DFT results

In experiments on CaF2 (Fm-3m), the shear modulus is 42.58 GPa (fluorite, 298 K, Hill average of single-crystal constants, pulse ultrasonic), the Young's modulus is 96 GPa, the C11 is 164 GPa (single crystal, 300 K), the C12 is 44.51 GPa (single crystal, 300 K), the C44 is 34.7 GPa (cubic, single crystal, 298 K) and the Poisson's ratio is 0.29 (fluorite). At the r2SCAN level, alpha-CaF2 shows an isotropic shear modulus μ (Hill approximation) of 44.74 GPa, a VRH-averaged elastic modulus E of 115.3 GPa, a C11 of 171.2 GPa, a C12 of 50.65 GPa, a C44 of 36.61 GPa and a VRH Poisson's ratio of 0.288.
At the PET-OMAD-S (machine-learned potential) level, ScMoN3 (space group Cmcm) shows an isotropic shear modulus μ (Hill approximation) of 63.32 GPa, a VRH-averaged elastic modulus E of 168.3 GPa, a VRH Poisson's ratio of 0.329, a longitudinal wave speed c_L in a polycrystal of 6.995 km s⁻¹, an aggregate shear-wave velocity V_S of 3.532 km s⁻¹ and a θ_D^el of 515.4 K.
At the SevenNet-l3i5 (machine-learned potential) level, SrHfAu2 (space group P4/mmm) shows an isotropic shear modulus μ (Hill approximation) of 22.65 GPa, a VRH-averaged elastic modulus E of 62.34 GPa, a C11 of 107.1 GPa, a C12 of 83.46 GPa, a C13 of 63.70 GPa and a C33 of 120.5 GPa.
According to PET-OMat-S (machine-learned potential), Sc3Hf2ZrNi6 (space group C2/m) has an isotropic shear modulus μ (Hill approximation) of 38.21 GPa, a VRH-averaged elastic modulus E of 103.9 GPa, a max. Γ phonon freq. (computed cell) of 230.5 cm-1, a VRH Poisson's ratio of 0.360, a longitudinal wave speed c_L in a polycrystal of 4.646 km s⁻¹ and an aggregate shear-wave velocity V_S of 2.173 km s⁻¹.
According to SG4, CuScSe2 (space group I-42d) has an isotropic shear modulus μ (Hill approximation) of 5.38 GPa, a VRH-averaged elastic modulus E of 15.70 GPa, a C11 of 72.54 GPa, a C12 of 58.04 GPa and a C13 of 63.30 GPa.
At the PBEsol level, In5P2Sb3 (space group Imm2) shows an isotropic shear modulus μ (Hill approximation) of 24.23 GPa, a VRH-averaged elastic modulus E of 62.60 GPa, a VRH Poisson's ratio of 0.292, an empirically estimated Vickers hardness of 3.659 GPa, a longitudinal wave speed c_L in a polycrystal of 3.894 km s⁻¹ and an aggregate shear-wave velocity V_S of 2.111 km s⁻¹.
According to MACE-MPA-0 (machine-learned potential), MgTaCo2 (space group P4/mmm) has an isotropic shear modulus μ (Hill approximation) of 67.27 GPa, a VRH-averaged elastic modulus E of 170.7 GPa, a C11 of 232.9 GPa, a C12 of 104.2 GPa, a C13 of 69.42 GPa and a C33 of 174.8 GPa.
According to GFN1-xTB (tight binding), Al5P4As (space group I-4m2) has an isotropic shear modulus μ (Hill approximation) of 36.16 GPa, a VRH-averaged elastic modulus E of 92.37 GPa, a C11 of 125.2 GPa, a C12 of 28.80 GPa, a C13 of 53.38 GPa and a C33 of 100.7 GPa.
At the PET-OMat-S (machine-learned potential) level, RbZnP (space group P6_3/mmc) shows an isotropic shear modulus μ (Hill approximation) of 22.53 GPa, a VRH-averaged elastic modulus E of 55.54 GPa, a C11 of 99.37 GPa, a C12 of 29.27 GPa, a C13 of 8.51 GPa and a C33 of 47.66 GPa.
At the SevenNet-l3i5 (machine-learned potential) level, Zn2Sn2AsBi3 (space group C2) shows an isotropic shear modulus μ (Hill approximation) of 9.05 GPa, a VRH-averaged elastic modulus E of 25.14 GPa, a max. Γ phonon freq. (computed cell) of 202.7 cm-1, a VRH Poisson's ratio of 0.389, a longitudinal wave speed c_L in a polycrystal of 2.738 km s⁻¹ and an aggregate shear-wave velocity V_S of 1.166 km s⁻¹.
According to PET-OMAD-S (machine-learned potential), Pb2SSe (space group C2/m) has an isotropic shear modulus μ (Hill approximation) of 23.42 GPa, a VRH-averaged elastic modulus E of 60.79 GPa, a VRH Poisson's ratio of 0.298, a longitudinal wave speed c_L in a polycrystal of 3.176 km s⁻¹, an aggregate shear-wave velocity V_S of 1.704 km s⁻¹ and a θ_D^el of 188.8 K.
According to PBEsol, MgCd2As2 (space group P-3m1) has an isotropic shear modulus μ (Hill approximation) of 22.48 GPa, a VRH-averaged elastic modulus E of 59.94 GPa, a C11 of 95.60 GPa, a C12 of 54.76 GPa, a C13 of 34.96 GPa and a C33 of 99.56 GPa.
At the PBEsol level, Ca2RuH6 (space group Fm-3m) shows an isotropic shear modulus μ (Hill approximation) of 43.97 GPa, a VRH-averaged elastic modulus E of 106.4 GPa, a C11 of 129.4 GPa, a C12 of 26.97 GPa and a C44 of 39.72 GPa.
According to PET-MAD-S 1.6 (machine-learned potential), Tl2SCl6 (space group Immm) has an isotropic shear modulus μ (Hill approximation) of 9.40 GPa, a VRH-averaged elastic modulus E of 24.29 GPa, a VRH Poisson's ratio of 0.292, a longitudinal wave speed c_L in a polycrystal of 2.627 km s⁻¹, an aggregate shear-wave velocity V_S of 1.423 km s⁻¹ and a θ_D^el of 159.6 K.
According to PET-OMat-S (machine-learned potential), Hf3Zr5Al4 (space group Cm) has an isotropic shear modulus μ (Hill approximation) of 44.68 GPa, a VRH-averaged elastic modulus E of 115.1 GPa, a max. Γ phonon freq. (computed cell) of 315.9 cm-1, a mixing energy relative to Zr2Al and Hf2Al in the P-62m structure of 3.463 meV atom⁻¹, a VRH Poisson's ratio of 0.288 and a longitudinal wave speed c_L in a polycrystal of 4.534 km s⁻¹.
According to MACE-MPA-0 (machine-learned potential), Hf3TaCN3 (space group Pmmm) has an isotropic shear modulus μ (Hill approximation) of 149.9 GPa, a VRH-averaged elastic modulus E of 386.4 GPa, a VRH Poisson's ratio of 0.289, a longitudinal wave speed c_L in a polycrystal of 6.040 km s⁻¹, an aggregate shear-wave velocity V_S of 3.292 km s⁻¹ and a θ_D^el of 483.4 K.
According to MACE-MPA-0 (machine-learned potential), Ti2N (space group P-3m1) (remark: doubtful: the cell is unstable against strain in DFT) has an isotropic shear modulus μ (Hill approximation) of 66.21 GPa, a VRH-averaged elastic modulus E of 176.2 GPa, a C11 of 353.5 GPa, a C12 of 83.23 GPa, a C13 of 81.96 GPa and a C33 of 359.3 GPa.
According to MACE-MPA-0 (machine-learned potential), IrAl2 (space group Immm) has an isotropic shear modulus μ (Hill approximation) of 92.63 GPa, a VRH-averaged elastic modulus E of 240.0 GPa, a VRH Poisson's ratio of 0.295, a longitudinal wave speed c_L in a polycrystal of 5.763 km s⁻¹, an aggregate shear-wave velocity V_S of 3.106 km s⁻¹ and a θ_D^el of 426.4 K.
At the PBEsol level, Al5Bi3Se3 (space group Pmm2) shows an isotropic shear modulus μ (Hill approximation) of 15.75 GPa, a VRH-averaged elastic modulus E of 40.13 GPa, a max. Γ phonon freq. (computed cell) of 398.2 cm-1, a VRH Poisson's ratio of 0.274, a longitudinal wave speed c_L in a polycrystal of 3.157 km s⁻¹ and an aggregate shear-wave velocity V_S of 1.762 km s⁻¹.
According to PBEsol, TaTiW6 (space group P4/mmm) has an isotropic shear modulus μ (Hill approximation) of 110.8 GPa, a VRH-averaged elastic modulus E of 293.8 GPa, a C11 of 430.1 GPa, a C12 of 219.4 GPa, a C13 of 194.1 GPa and a C33 of 447.6 GPa.
According to MACE-MPA-0 (machine-learned potential), Zr3Mn3Co3Si2Ge (space group Imm2) has an isotropic shear modulus μ (Hill approximation) of 66.62 GPa, a VRH-averaged elastic modulus E of 175.4 GPa, a max. Γ phonon freq. (computed cell) of 318.5 cm-1, a mixing energy relative to ZrMnCoGe and ZrMnCoSi in the F-43m structure of 2.745 meV atom⁻¹, a VRH Poisson's ratio of 0.317 and a longitudinal wave speed c_L in a polycrystal of 5.763 km s⁻¹.
According to MACE-MPA-0 (machine-learned potential), Rb2CaThTe4 (space group P2/m) has an isotropic shear modulus μ (Hill approximation) of 14.35 GPa, a VRH-averaged elastic modulus E of 36.01 GPa, a VRH Poisson's ratio of 0.254, a longitudinal wave speed c_L in a polycrystal of 2.979 km s⁻¹, an aggregate shear-wave velocity V_S of 1.710 km s⁻¹ and a θ_D^el of 164.9 K.
According to PBEsol, B4NP2As (space group R3m) has an isotropic shear modulus μ (Hill approximation) of 99.07 GPa, a VRH-averaged elastic modulus E of 250.6 GPa, a C11 of 288.2 GPa, a C12 of 164.6 GPa, a C13 of 58.11 GPa and a C33 of 462.0 GPa.
According to PBEsol, HgZnCd2SSe3 (space group Cm) has an isotropic shear modulus μ (Hill approximation) of 18.02 GPa, a VRH-averaged elastic modulus E of 48.89 GPa, a max. Γ phonon freq. (computed cell) of 292.7 cm-1, a mixing energy relative to HgZn3SSe3 and HgCd3SSe3 in the Cm structure of 2.540 meV atom⁻¹, a VRH Poisson's ratio of 0.357 and a longitudinal wave speed c_L in a polycrystal of 3.639 km s⁻¹.
At the PBEsol level, CdHg3ZnSe5 (space group R3m) shows an isotropic shear modulus μ (Hill approximation) of 15.87 GPa, a VRH-averaged elastic modulus E of 43.31 GPa, a C11 of 77.27 GPa, a C12 of 41.28 GPa, a C13 of 38.39 GPa and a C33 of 88.77 GPa.
According to MACE-MPA-0 (machine-learned potential), TiCo3B (space group Pm-3m) has an isotropic shear modulus μ (Hill approximation) of 96.54 GPa, a VRH-averaged elastic modulus E of 248.6 GPa, a C11 of 417.6 GPa, a C12 of 84.00 GPa, a C44 of 65.83 GPa and a VRH Poisson's ratio of 0.288.
According to PBEsol, CoSnCl4F2 (space group P-1) has an isotropic shear modulus μ (Hill approximation) of 21.43 GPa, a VRH-averaged elastic modulus E of 52.17 GPa, a max. Γ phonon freq. (computed cell) of 431.1 cm-1, a maximum local spin moment of 2.458 Bohr magnetons, a mixing energy relative to CoSnF6 and CoSnCl6 in the R-3 structure of 30.70 meV atom⁻¹ and a VRH Poisson's ratio of 0.217.
At the PET-OMAD-S (machine-learned potential) level, Ga3Al5Sb8 (space group R3m) shows an isotropic shear modulus μ (Hill approximation) of 28.06 GPa, a VRH-averaged elastic modulus E of 70.36 GPa, a C11 of 90.30 GPa, a C12 of 28.92 GPa, a C13 of 23.17 GPa and a C33 of 97.66 GPa.
According to SevenNet-l3i5 (machine-learned potential), SrPbAlNbO6 (space group F-43m) has an isotropic shear modulus μ (Hill approximation) of 85.73 GPa, a VRH-averaged elastic modulus E of 219.7 GPa, a max. Γ phonon freq. (computed cell) of 793.0 cm-1, a VRH Poisson's ratio of 0.281, a longitudinal wave speed c_L in a polycrystal of 6.406 km s⁻¹ and an aggregate shear-wave velocity V_S of 3.535 km s⁻¹.
According to BEEF-vdW, SrRuTeO6 (space group P312) has an isotropic shear modulus μ (Hill approximation) of 42.41 GPa, a VRH-averaged elastic modulus E of 110.1 GPa, a C11 of 202.4 GPa, a C12 of 100.4 GPa, a C13 of 46.97 GPa and a C33 of 100.2 GPa.
According to MACE-MPA-0 (machine-learned potential), Hf3Co4Zn (space group R-3m) has an isotropic shear modulus μ (Hill approximation) of 57.61 GPa, a VRH-averaged elastic modulus E of 154.5 GPa, a C11 of 255.1 GPa, a C12 of 125.6 GPa, a C13 of 105.9 GPa and a C33 of 271.1 GPa.
At the HSE06 level, SrAg2Te2 (space group P-3m1) (remark: doubtful: the cell is unstable against strain in DFT) shows an isotropic shear modulus μ (Hill approximation) of 9.49 GPa, a VRH-averaged elastic modulus E of 26.44 GPa, a C11 of 67.32 GPa, a C12 of 29.71 GPa, a C13 of 27.93 GPa and a C33 of 64.68 GPa.